Simulation summary

DFT-r2SCAN predicts that a (1 0 0)-oriented skutterudite KCo4Sb12 surface has an E_surf of 0.75 J/m2.

DFT-r2SCAN predicts that the (010) surface of CuGe2As3 (Cc) has an E_surf of 0.72 J/m2.

DFT-r2SCAN predicts that La2AlTe (C2/m) has a net spin moment of 0.10 μB/atom.

a photodiode's simulation (drift-diffusion, with HSE06's gap and carriers and r2SCAN+rVV10's spectrum) gives Ba3Sr3Sb2N2 (P6_3/mmc) (remark: for evenly absorbed light, since the calculation absorbs none) a photodiode cut-off frequency of 3.64 GHz and a saturation photocurrent per unit area of 1414.9 A/cm².

r2SCAN+rVV10 gives Ca2Sn2AsP3 (C2) a net spin moment of 0.00 μB/atom.

r2SCAN+U predicts that langasite-type Sr3Fe3NbSi2O14 (remark: the magnetic order is undecided) has a largest atomic magnetic moment of 3.82 μ_B, a net magnetization of 0.19 T and an energy of the lowest non-ferromagnetic order relative to the ferromagnetic state of -24 meV per magnetic atom. Measurements on it find an ordered moment of 3.87 μB (for Fe, 1.8 K, neutron powder diffraction).

r2SCAN+rVV10 gives MgHg3S4 (I-42m) a ρ of 6.33 g/cc, an energy above the lowest-energy combination of other phases of 53 meV/atom and a crystal binding energy relative to isolated atoms of 2.60 eV per atom.

r2SCAN+rVV10 predicts that Heusler TbCu2In has a bulk modulus B of 100 GPa.

a learned potential, harmonic, on a structure that the potential relaxed and DFT didn't predicts that LiRu2Si (Fm-3m) has a frequency of the softest zone-centre optic mode with a machine-learning interatomic potential (negative when imaginary) of 185 1/cm, a highest Γ-point phonon frequency without LO-TO splitting (machine-learning potential) of 516 1/cm, a phonon ω_min over cell-doubling q (ML potential, < 0 if imaginary) of 84 1/cm, an imaginary soft-mode frequency from an ML potential (most negative value, 0 if none) of 0 1/cm, an upper limit of the phonon spectrum predicted by an ML potential of 519 1/cm and a mean phonon frequency ⟨ω⟩ (MLIP) of 277 1/cm.

r2SCAN's bands fitted to HSE06's (with spin-orbit coupling) predicts that LiCuO (I4/mmm) has an Eg of the adopted band structure in HSE06 with spin-orbit interaction of 2.42 eV.

r2SCAN+rVV10 predicts that Cu2In2SeS3 (C2) has a cell volume per atom of 21.7 Å³/atom.

DFT-r2SCAN gives AgCuAl2Se4 (I-42m) a ρ of 4.88 g/cc, an energy above the lowest-energy combination of other phases of 34 meV/atom and a crystal binding energy relative to isolated atoms of 3.72 eV per atom.